[GGA-PBEsol] tantala in Pmm2, -1.5% uniaxial deformation along [100]: calculated smallest direct gap = 2.590 eV; vs experiment: unstrained Ta2O5 (Amm2): band gap 4.0 eV (powder, diffuse reflectance)
[GW (G0W0@PBEsol)] HfZr3O8 (hafnium zirconium oxide) in P-4m2, +2.25% equibiaxial strain in (100), other strain components zero: calculated band gap = 5.68 eV
[SevenNet-0 (machine-learned potential)] HfTa2CN2 in P3m1: formation energy from the elements = -1.08 eV per atom
[rev-vdW-DF2] TiSiN2O in Cc (remark: doubtful): electron band mass = 3.76 m₀
[GGA-PBEsol] Ga3AlP2As2 in Cm: calculated band gap = 1.06 eV
[GGA-PBEsol] Ti2B (titanium boride) in Fd-3m: formation energy from the elements = -0.24 eV per atom
[CHGNet 0.3.0 (machine-learned potential)] simple cubic antimony: frequency of the highest optical mode at Γ in the computed cell = 56.29 cm^-1
[PET-OMat-S (machine-learned potential)] YbGeP2 in P3m1, 1 GPa: atomic volume = 24.9 Å³ per atom
[GGA-PBE] Ru11Mo intermetallic in Pmm2, +3% uniaxial deformation along [100]: calculated band gap = 0.00 eV
[GGA-PBE] P4As in I4/mmm: D_calc = 3.691 g/cm³, mean nearest-neighbour (NN) spacing = 2.314 Å, lattice parameter a = 3.469 Å, unit-cell parameter c = 14.87 Å, d_avg (P site to first-shell neighbours) = 2.954 Å
[GGA-PBEsol] CoSbO4 in I-4m2, under biaxial strain of +0.8% in the (100) plane (remark: doubtful): net magnetic moment μ = 0.17 μB/atom
[PET-OMAD-S (machine-learned potential)] zirconium nitride in P-6m2: atomic volume = 12.1 Å³ per atom; vs experiment: ZrN (Fm-3m): volume 11.99 Å³/atom (diffraction)
[GGA-PBEsol] CaMg2Sb2 (calcium magnesium antimonide) in P-3m1, under biaxial strain of +1.5% in the (0001) plane: strain-induced change in total energy = 3.608 meV/atom, half-trace of the in-plane stress tensor (compression negative) = 1.371 GPa
[SevenNet-0 (machine-learned potential)] TiSnGe2O8 in Cmmm: minimum optical phonon frequency ω_min at the Γ point (imaginary modes negative) = 130.1 cm^-1
[GFN1-xTB (tight binding)] tungsten sulfoselenide in P-6m2, +2.4% equibiaxial strain in (0001), other strain components zero (remark: doubtful): electron band mass = 1.18 m₀
[WC] zinc-blende gallium bismuthide: calculated band gap = 0.00 eV
[GGA-PBEsol] CaCu5-type YNi5: density of states within about 0.2 eV of the Fermi energy = 1.029 states/eV per atom, spin polarization ratio near the Fermi energy = -21.68 %, maximum local spin moment = 0.323 μB
[GGA-PBE] Sn2GeSi3N8 in C2, under biaxial strain of +0.8% in the (001) plane: distance from N to its farthest first-shell neighbor = 2.055 Å, perpendicular strain ε⊥ along the (001) normal = -0.502 %
[PET-MAD-S 1.6 (machine-learned potential)] GaAlAsSb in P3m1, +3.6% [1-100] uniaxial strain, lateral dimensions fixed: strain-induced change in total energy = 10.24 meV/atom, uniaxial stress σ (positive in tension) = 3.403 GPa
[GGA-PBE] KZn2 intermetallic in Fd-3m: atomic volume = 25.0 Å³ per atom
[GGA-PBEsol] Ge2ZnO3 in C2/m: formation energy from the elements = -1.20 eV per atom
[RPBE] NaSbSeTe, sheet: orientationally averaged effective hole mass (harmonic average) = 0.401 m₀
[GGA-PBE] rutile (titanium dioxide), under biaxial strain of -0.75% in the (001) plane: minimum optical phonon frequency ω_min at the Γ point (imaginary modes negative) = -71.68 cm^-1, mean electronic dielectric constant ε∞ = 7.967, isotropically averaged refractive index n(λ → ∞) = 2.822; vs experiment: unstrained TiO2 (rutile, P42/mnm): electronic permittivity 7.37 (weighted mean over directions), refractive index 2.7 (visible)
[GGA-PBE] perovskite lanthanum scandate, under biaxial strain of +2.4% in the (001) plane: lattice parameter a = 5.978 Å, lattice parameter b = 8.341 Å, unit-cell parameter c = 5.591 Å, D_calc = 5.524 g/cm³, mean nearest-neighbour (NN) spacing = 2.182 Å, min. La–1NN distance = 2.388 Å; vs experiment: LaScO3 (Pnma): a = 5.794, b = 8.095, c = 5.678 Å (295 K, on the paper's own axes); unstrained LaScO3 (perovskite, Pnma): density 5.786 g/cm³ (from unit-cell volume)